Calculated properties

compound, space group, system, theory, remark, result, experiment
RhCu, P-6m2, -, LDA, -, lowest Γ-point phonon frequency excluding acoustic modes (imaginary reported as negative) 109.7 cm⁻¹, -
GaAl2PAs2, Imm2, -, PET-OMAD-S (machine-learned potential), -, heat of formation -0.42 eV atom⁻¹, -
NbWMo2S8, P3m1, -, PBE+D3(BJ), -, V/N 17.6 Å³/atom, -
InCuO, Cmme, -, PBEsol, doubtful: it includes the strain energy of another functional's geometry, heat of formation -0.42 eV atom⁻¹, -
infinite-layer CaCoO2, P4/mmm, uniaxially strained by -1.6% along [100], SevenNet-l3i5 (machine-learned potential), -, E_strain 0.628 meV/atom; uniaxial tensile stress (negative in compression) -1.099 GPa, -
AuAlSe2, P3m1, -, PBE, doubtful, unit cell dimension c 6.849 Å, -
wurtzite AlP, P63mc, -, PBE, -, calculated bandgap 1.94 eV, "AlP (F-43m): band gap = 2.45 eV (300 K, indirect)"
ordered Cd0.5Zn0.5Se, P3m1, -, HSE06, -, calculated min. direct gap 1.320 eV, "Cd0.5Zn0.5Se (alloy, F-43m): band gap = 2.1 eV (experimental value quoted from Adachi's 2009 compilation)"
Pb4SiC3, P3m1, external pressure of 6 GPa, r2SCAN+rVV10, -, calculated bandgap 0.00 eV, -
MnFe4, I4/mmm, -, PBE, doubtful, V/N 11.3 Å³/atom, -
ordered Cs0.5Rb0.5PbCl3, P4/mmm, -, PBEsol, -, calculated bandgap 1.76 eV, -
Mn2Fe3PdNi4, P4mm, uniaxially strained by +0.5% along [110], SevenNet-0 (machine-learned potential), -, V/N 12.0 Å³/atom, -
Ni3Zn3GaSb, Amm2, -, LAK, -, density of states within about 0.2 eV of the Fermi energy 0.387 states/eV per atom, -
ordered Sc0.5In0.5N, Pm, uniaxially strained by +3% along [100], PBEsol, -, lattice constant a 5.769 Å; b lattice parameter 3.219 Å; unit cell dimension c 7.809 Å; ρ 6.451 g/cm^3; average distance from each atom to its closest neighbor 2.256 Å; distance from nitrogen to the closest atom in its first coordination shell 2.222 Å, -
ordered GaP0.5As0.5, R3m, at the lattice parameters of In2PAs, PBEsol, -, average distance from each atom to its closest neighbor 2.559 Å; average nearest-neighbor distance at the 4-coordinate Ga site 2.592 Å, -
Zr3Mo2AlN6, P3m1, uniaxially strained by -1.5% along [0001], PBEsol, -, V/N 10.6 Å³/atom, -